Computed values

DFT (PBEsol) gives TlBiS2 (space group R-3m) an average volume per atom of 26 Å³ per atom. As measured, it has a volume of 26.59 Å³/atom (295 K, diffraction).

HSE06@PBE gives CaCN2 (space group R-3m) (+1.6% biaxial strain in the (0001) plane) a calculated Eg (direct) of 5.504 eV.

PET-OMAD-S (machine-learned potential) gives antifluorite Li2S (space group Fm-3m) (-3% uniaxial strain along [111]) a strain energy of 3.377 meV per atom and a σ (uniaxial, tension positive) of -2.451 GPa.

PBE+D3(BJ) gives white tin (Sn) (at 3 GPa) an electronic density of states near the Fermi level (within about 0.2 eV) of 0.454 states/eV per atom and a ⟨vF⟩ of 13.18 10⁵ m/s.

DFT (PBE) gives VAs (space group P63/mmc) an average volume per atom of 15 Å³ per atom.

PET-MAD-S 1.6 (machine-learned potential) predicts that vacancy-ordered double perovskite PtCs2Cl6 has a K0 of 11 GPa.

DFT (PBE) predicts that InAlN2 (space group Pmc21) (on the lattice of GaAlN2) has an electron effective mass of 0.28 m_e.

DFT (PBE) gives alpha-GeTe (space group R3m) an average volume per atom of 28 Å³ per atom. Experiment gives GeTe (Fm-3m) a volume of 26.81 Å³/atom (diffraction).

DFT (PBEsol) gives antifluorite Rb2S (+1.6% biaxial strain in the (001) plane) a crystal density of 2.957 g/cm^3, a mean nearest-neighbour (NN) spacing of 3.333 Å, a minimum first-shell distance around S of 3.333 Å, a longest S–neighbour distance in the first coordination sphere of 3.333 Å and a lattice strain Δd/d0 of the (001) planes of -1.108 %. As measured, unstrained Rb2S (Fm-3m) has a density of 2.91 g/cm³ (293 K).

DFT (PBEsol) gives LiBGeS4 (space group I-4) a K0 of 44 GPa.

DFT (PBEsol) predicts that Sc2C (space group P-3m1) (on the lattice of Ta2C) has a lowest optical phonon frequency at Γ (imaginary shown as negative) of 252.8 cm-1.

DFT (r2SCAN) predicts that SnSi3 (space group Fmm2) (-0.5% biaxial strain in the (001) plane) has a longest Si–neighbour distance in the first coordination sphere of 2.623 Å and a lattice strain Δd/d0 of the (001) planes of 0.375 %.

SCAN gives Mg3ZnO4 (space group I4/mmm) (+1.2% biaxial strain in the (001) plane) a calculated Eg (direct) of 4.263 eV.

rVV10 gives Nb2TaCN2 (space group P-6m2) a ΔEf of -0.9 eV per atom.

rev-vdW-DF2 predicts that PbTe (space group Fm-3m) (on the lattice of BaTe) has a ν_VRH of 0.114, a polycrystalline P-wave velocity of 2.309 km/s, an aggregate shear-wave velocity VS of 1.524 km/s and a Debye temperature from elastic constants of 141.2 K. As measured, unstrained PbTe (NaCl type, Fm-3m) has a longitudinal speed of sound of 2900 m/s. As measured, unstrained PbTe (rock salt, Fm-3m) has a Poisson's ratio of 0.28 (ultrasonic sound velocity) and a Debye temperature of 130 K (300 K). As measured, unstrained PbTe (rock-salt, Fm-3m) has a transverse speed of sound of 1610 m/s (ultrasonic).

DFT (PBE) predicts that Ti3AlC (space group Pm-3m) has a ΔEf of -0.6 eV per atom.